DFT results

Ti5N2 (space group No. 15), (310) face | r2SCAN | work function Φ 3.7 eV
1T-TaTe2 (space group P-3m1) | r²SCAN+rVV10 | volume per atom 27 Å³ per atom; vs measured: TaTe2 (C2/m): volume = 26.32 Å³/atom (diffraction)